Simulation summary

cubic perovskite TlMnCl3 (Pm-3m) by LDA -> spin moment at the Mn site 4.00 Bohr magnetons; vs measured: TlMnCl3 (phase not stated): ordered moment = 4.7 μB (for Mn, 4.2 K, neutron diffraction)
hexagonal rhenium diboride by r2SCAN0 -> atomic volume 8.9 Å³/atom; vs measured: volume = 9.08 Å³/atom (diffraction)
cubic scandium oxide by HSE06+D3 -> ΔH_f -3.82 eV/atom; vs measured: formation enthalpy = -1909.9 kJ/mol (298 K)
B2 cobalt aluminide (No. 221) by LDA -> C33 349 GPa, C44 159 GPa, C66 159 GPa
B1 sodium iodide by LAK -> C33 37.3 GPa, C44 9.7 GPa, C66 9.7 GPa; vs measured: C44 = 7.4 GPa (295 K)
BiO(IO3) (bismuth oxyiodate) (No. 29), on the r2SCAN+rVV10 structure by TASK -> computed smallest direct gap 3.69 eV
wulfenite (PbMoO4) (I41/a) by revPBE+D3 (remark: D3 may have made this false; of the electrons alone, at long wavelengths) -> refr. index 2.26, birefringence Δn 0.0934; vs measured: refractive index = 2.4 (wulfenite, at 589 nm, single value), size of the birefringence = 0.12 (wulfenite, single crystal, at 589 nm)
Er2Ba3P4S16 (No. 60), on the r2SCAN structure by B3LYP (remark: 4f levels left out) -> computed E_gap 3.81 eV
In2Li2GeS6 (No. 9) by vdW-DF2 -> cell parameter a 12.643 Å, unit-cell parameter b 7.280 Å, lattice parameter c 12.619 Å, lattice parameter β 110.40 deg; vs measured: a = 12.165, b = 7.084, c = 12.131 Å (single crystal, 296 K, single-crystal diffraction, on the paper's own axes)
SmNbO4 (samarium niobate) (No. 15) by r2SCAN+D3 -> ΔH_f -3.46 eV/atom
CuH (P63mc) by rVV10 -> C33 143 GPa, C44 29.7 GPa, C66 30.0 GPa
cubic barium fluoride by r2SCAN+rVV10 -> cell parameter a 6.163 Å; vs measured: a = 6.2 Å
Mn2BaP2 (No. 139) by r2SCAN0 -> spin moment at the Mn site 4.24 Bohr magnetons; vs measured: ordered moment = 4.2 μB (ThCr2Si2-type tetragonal, powder, for Mn, neutron diffraction)
2H-molybdenum diselenide by r2SCAN-L -> ΔH_f -0.73 eV/atom; vs measured: formation enthalpy = -234.2 kJ/mol (powder, 298.15 K, fluorine-combustion calorimetry)
NbNi3 (Pmmn) by r²SCAN -> cell parameter a 4.213 Å, lattice parameter c 4.511 Å; vs measured: a = 4.25, b = 5.11, c = 4.54 Å (diffraction, on the paper's own axes)
cadmium chromium sulfide thiospinel, on the r2SCAN structure by r2SCAN with independent particles and HSE06's gap -> electronic dielectric constant 7.52; vs measured: electronic permittivity = 7 (normal cubic spinel, single crystal, 300 K, far-infrared reflectivity fit)
LiGdF4 (lithium gadolinium fluoride) (No. 88) by RPBE -> total (electronic + ionic) dielectric constant 9.9
In5RhCe (No. 123) by AM05 -> C33 137 GPa, C44 49.2 GPa, C66 42.2 GPa; vs measured: C33 = 141.4 GPa (tetragonal HoCoGa5 type, single crystal, 300 K, resonant ultrasound spectroscopy), C44 = 43.4 GPa (tetragonal HoCoGa5 type, single crystal, 300 K, resonant ultrasound spectroscopy), C66 = 41.8 GPa (tetragonal HoCoGa5 type, single crystal, 300 K, resonant ultrasound spectroscopy)
K2EuSiSe5 (P21/c) by GGA-PBEsol -> spin moment at the Eu site 6.71 Bohr magnetons
RhGa3 (P42/mnm) by SCAN -> atomic volume 17.1 Å³/atom; vs measured: RhGa3 (Cmc21): volume = 15.56 Å³/atom (diffraction)
CsCl-type thallium bromide (No. 221) by r2SCANh -> electronic dielectric constant 5.26; vs measured: electronic permittivity = 5.34 (290 K)
GaAs (gallium arsenide) by vdW-DF3-opt2 (remark: without LO-TO splitting) -> ω_max(Γ) 256 cm-1; vs measured: highest zone-centre phonon = 269.1 cm⁻¹ (polycrystal, 295 K, micro-Raman)
Cr2N (dichromium nitride) (No. 162) by vdW-DF2 -> cell parameter a 4.893 Å, lattice parameter c 4.594 Å; vs measured: a = 4.759 Å (hexagonal)
RhAs3 (Im-3) by RPBE -> bulk modulus B_0 109 GPa; vs measured: bulk modulus = 130 GPa (skutterudite)